[GW (G₀W₀@r2SCAN)] tetragonal silicon disulfide: theoretical direct band gap = 4.841 eV
[LDA] KRbMg2Bi2 (P4mm): theoretical direct band gap = 0.445 eV
[HSE06] HgMgP₄Si₂ (I4̄): theoretical direct band gap = 2.243 eV
[HSE06] PbSeSnTe (R3m): theoretical direct band gap = 0.353 eV
[LDA] Ga₂In₂STe₃ (P3m1), +3% biaxial strain in the (0001) plane, other dimensions held (remark: doubtful: the gap is so narrow that the bands may be crossed or inverted): theoretical direct band gap = 0.248 eV
[optB88-vdW] BiSb₃Se₄Te₂ (Cm): theoretical direct band gap = 0.414 eV
[HSE06] Ga₃InMg₂O₈ (R3̄m): theoretical direct band gap = 4.451 eV
[evGW@r2SCAN] K₄SSe (P4/mmm): theoretical direct band gap = 4.700 eV
[DD-RSH-CAM] BNbO₄ (I4₁/amd): theoretical direct band gap = 5.239 eV
[r2SCAN+D3(BJ)-ATM] Al₄Ga₄Se₇Te (P3m1): theoretical direct band gap = 1.506 eV
[sX-LDA] magnesium telluride (P4₂/mnm), at 1.5 GPa: theoretical direct band gap = 2.803 eV [measured: MgTe (F-43m) at ambient pressure: band gap = 3.6 eV]
[r2SCAN] Al₅N₆Sc (P4̄m2), -0.8% biaxial strain in the (110) plane: theoretical direct band gap = 3.219 eV
[GW (G₀W₀@HSE06)] Al₅AsSb₄ (I4̄), at 1 GPa: theoretical direct band gap = 2.340 eV
[evGW0@r2SCAN] orthorhombic beryllium silicon nitride, +1.6% biaxial strain in the (001) plane, other dimensions held: theoretical direct band gap = 7.264 eV
[SCAN+rVV10] F₄MgRbTl (I4mm), +2.4% biaxial strain in the (001) plane, other dimensions held: theoretical direct band gap = 4.714 eV
[r2SCAN] Cd₃HgS₂Se₂ (R3m), +3% biaxial strain in the (10-10) plane: theoretical direct band gap = 0.409 eV